Simulation summary

| Compound | Space group | System | Theory | Remark | Result | measured |
|---|---|---|---|---|---|---|
| ferroelectric LiNbO3 | R3c | - | rSCAN | - | mean atomic volume 10.7 Å^3/atom | volume = 10.63 Å³/atom (293 K, diffraction) |
| orthorhombic TiHf2NbO8 | Cmm2 | - | PBEsol | - | mean atomic volume 11.7 Å^3/atom | - |
| La2FeCu6Cd3 | P2/m | - | PBE | - | net magnetization 0.20 Bohr magnetons per atom | - |
| orthorhombic ordered Mg0.5Zn0.5O | Cmmm | started as Cmmm (form 1) | PBE | - | polycrystalline shear modulus in the Voigt-Reuss-Hill approximation 35.89 GPa; Young's modulus (Voigt–Reuss–Hill average) 97.40 GPa | - |
| GdNi2Si3 | I4/mmm | - | PBE+U | - | mean atomic volume 15.5 Å^3/atom | - |
| orthorhombic ordered Hf0.5Zr0.5Se2 | Cmmm | - | PBEsol | - | formation energy -1.18 eV/atom | - |
| hexagonal STO (SrTiO3) | P63/mmc | +3.6% biaxial strain in the (0001) plane, other dimensions held | PBEsol | doubtful | strain energy 33.36 meV atom⁻¹ | - |
| NiAs-type CrAs | P63/mmc | - | PBEsol | - | mean atomic volume 15.3 Å^3/atom | CrAs (Pnma): volume = 15.57 Å³/atom (diffraction) |
| wurtzite aluminum antimonide | - | - | revPBE | without LO-TO splitting | highest optical phonon frequency at Γ 308 1/cm | AlSb (F-43m): highest zone-centre phonon = 319 cm⁻¹ (infrared reststrahlen reflectivity) |
| trigonal ScCu2GaO4 | P-3m1 | - | r2SCAN | - | elastic stiffness constant C33 450.2 GPa; elastic stiffness constant C44 25.69 GPa; νH 0.347; polycrystalline longitudinal elastic wave velocity vl 6.551 km s⁻¹; polycrystalline transverse sound velocity 3.173 km s⁻¹; Debye temperature (elastic) 466.2 K | - |
| Mg2TlAlCl8 | Cmmm | - | HSE06@PBE | - | calculated minimum vertical band gap 4.916 eV | - |
| cubic K2AgSbBr6 | Fm-3m | - | r2SCAN | - | unit-cell edge length a 11.13 Å; crystallographic density Dx 3.795 g cm⁻³; average distance from each atom to its closest neighbor 3.011 Å; d_min(Ag–first shell) 2.779 Å; first-shell Ag bond distance (max.) 2.779 Å | - |
| tetragonal SrCuNiAs2 | I-4m2 | +1.5% biaxial strain in the (110) plane | PBE | - | mean atomic volume 19.3 Å^3/atom | - |
| NbO2 | I41/amd | on the lattice of TiO2 | PBE | - | average distance from each atom to its closest neighbor 1.908 Å; ⟨d⟩ from the Nb site to its 6 NNs 2.027 Å | - |
| cubic scandium mononitride | - | -2.4% uniaxial strain along [110], other dimensions held | LDA | - | density of states within about 0.2 eV of the Fermi energy 0.038 states/eV per atom; strain energy 9.454 meV atom⁻¹; axial stress under uniaxial loading (tensile positive) -11.84 GPa | - |
| tetragonal BiScAl2O6 | I-42m | at 16 GPa | PET-OMAD-S+D3(BJ) (machine-learned potential) | - | mean atomic volume 9.2 Å^3/atom | - |
| RbGeI3 | Pm-3m | on the lattice of CsGeI3 | r2SCAN | - | average distance from each atom to its closest neighbor 3.210 Å; ⟨d⟩ from the Rb site to its 12 NNs 4.192 Å | - |
| orthorhombic AuTe2Cl | Cmcm | +1% uniaxial strain along [100] | PBE | - | mean atomic volume 28.4 Å^3/atom | unstrained AuTe2Cl (Cmcm): volume = 26.16 Å³/atom (diffraction) |
| monoclinic TaW3Mo3 | Cm | +1% biaxial strain in the (001) plane | PBE | - | density of states within about 0.2 eV of the Fermi energy 0.445 states/eV per atom; strain energy 4.329 meV atom⁻¹; average in-plane stress (tensile positive) 4.478 GPa | - |
| orthorhombic MoZrTi2Si4 | Pmmm | on the lattice of HfZrTi2Si4 | r2SCAN | - | density of states within about 0.2 eV of the Fermi energy 0.506 states/eV per atom | - |
| cubic Li2AgTl | Fm-3m | - | PBEsol | - | mean atomic volume 17.0 Å^3/atom | - |
| tetragonal EuAl4 | I4/mmm | - | LDA | - | density of states within about 0.2 eV of the Fermi energy 0.406 states/eV per atom; maximum local spin moment 6.703 μ_B | - |
| trigonal Al3B3N5As | P3m1 | - | SCAN | doubtful: the cells may differ in a second way, such as a distortion that only some of them made, so their differences needn't come from the stated change | density of states within about 0.4 eV of the Fermi energy 0.091 states/eV per atom | - |
| B32 LiCd | - | - | r2SCAN | - | lowest Γ-point phonon frequency excluding acoustic modes (imaginary reported as negative) 114.6 1/cm | - |